Simulation summary

PET-MAD-S 1.6 (machine-learned potential) predicts that CdAs [Pbca, no. 61] has a volume of 24 Å^3/atom. DFT-PBE predicts that LiZr2NiIn [Cmmm, no. 65] (+1% biaxial strain in the (001) plane) has a volume of 19 Å^3/atom. PBE+D3(BJ) gives W4SeS7 [R3m] (+1% biaxial strain in the (0001) plane) a volume of 18 Å^3/atom. DFT-PBE gives Mo2GeC [P-4m2, no. 115] (remark: doubtful) a volume of 16 Å^3/atom. DFT-PBE predicts that Sn2AlTaO6 [P4/mmm, no. 123] has a volume of 12 Å^3/atom. AM05 predicts that Cd2SeTe [P3m1] (-2% uniaxial strain along [1-100]) has a volume of 31 Å^3/atom. CHGNet 0.3.0 (machine-learned potential) gives CrMoN2 [P63/mmc, no. 194] a volume of 9 Å^3/atom. PET-OMAD-S (machine-learned potential) predicts that hexagonal close-packed magnesium (-2% biaxial strain in the (0001) plane) has a volume of 22 Å^3/atom. In experiments on unstrained Mg (P63/mmc), the volume is 23.24 Å³/atom (diffraction). DFT-PBE gives WC-type MoN [P-6m2] a volume of 10 Å^3/atom. Measurements on MoN (P63mc) find a volume of 10.01 Å³/atom (diffraction). DFT-PBEsol gives PtNi3Al4 [P4/mmm, no. 123] a volume of 12 Å^3/atom. MACE-MPA-0 (machine-learned potential) gives Ga2PAs [Cm] (-3% biaxial strain in the (100) plane) a volume of 21 Å^3/atom. DFT-PBEsol predicts that alpha-cristobalite silica (+0.75% biaxial strain in the (001) plane) has a volume of 15 Å^3/atom. In the lab, unstrained SiO2 (P41212) shows a volume of 14.11 Å³/atom (10 K, diffraction).